First-principles data

* Ga1 Mg1 O4 Y1 [#74], at the lattice parameters of MgScGaO₄: evGW0@r2SCAN calculated Eg^dir 5.672 eV
* Ag1 Sc2 Zr2 [#139]: rev-vdW-DF2 average volume per atom 21.6 Å³ per atom
* Si1 Ta1 [#109]: PBEsol average volume per atom 16.6 Å³ per atom
* B19 WIr, biaxial ε∥ = -1.5%, (100) plane: r²SCAN lattice parameter a 4.498 angstrom, cell length b 2.725 angstrom, c 4.754 angstrom, crystal density 21.43 g/cm3, nearest-neighbor distance averaged over all atoms 2.724 angstrom, shortest Ir–X distance (X in the first shell) 2.724 angstrom; vs observed: WIr (Pmma): a = 4.452, b = 2.76, c = 4.811 Å (diffraction, on the paper's own axes)
* Mg1 Nb1 Zn2 [#225]: PBEsol elastic constant C44 66.04 GPa, isotropically averaged Drude plasma energy 4.503 eV, directionally averaged resistivity–mean free path product 10.05 10⁻¹⁶ Ω m², ν (Hill average) 0.384
* Co1 Ti2 [#139]: rev-vdW-DF2 (remark: without LO-TO splitting) maximum zone-center phonon frequency (no LO-TO splitting) 329 1/cm
* calcium nickel nitride [#131]: optB86b-vdW DOS within ~0.2 eV of EF 0.487 states/eV per atom
* O8 Ta2 W1 [#8], at the lattice parameters of V₂WO₈: HSE06 calculated band gap Eg 3.38 eV
* Br5 Cs2 O1 Ta1 [#107]: LDA average electron effective mass 0.87 m_e
* PbO2 [C2/m]: HSE06 calculated band gap Eg 0.92 eV; vs observed: PbO2 (β, P42/mnm): optical gap = 1.7 eV
* Cu1 Si1 Y1 [#187]: OFR2 (remark: doubtful: it relaxed to a cell whose proportions differ from the given one's by over 8%) average volume per atom 18.4 Å³ per atom; vs observed: Cu1 Si1 Y1 (P63/mmc): volume = 18.49 Å³/atom (diffraction)
* Hf2 Ir1 [#140]: r2SCAN+SOC DOS within ~0.2 eV of EF 0.836 states/eV per atom
* MgCd3B8 [P6/mmm]: r2SCAN+D4 (remark: doubtful: it includes the strain energy of another functional's geometry) formation enthalpy 0.33 eV/atom
* Ag2 Mg1 S1 Se3 Si1 [#8]: PBEsol (remark: without LO-TO splitting) maximum zone-center phonon frequency (no LO-TO splitting) 462 1/cm
* As1 Hg1 Li1 Mg1 [#216]: r²SCAN formation enthalpy -0.44 eV/atom
* Mn1 Ni3 S4 [#215], biaxial ε∥ = -1.5%, (110) plane: PET-OMat-S (machine-learned potential) (remark: without LO-TO splitting) maximum zone-center phonon frequency (no LO-TO splitting) 428 1/cm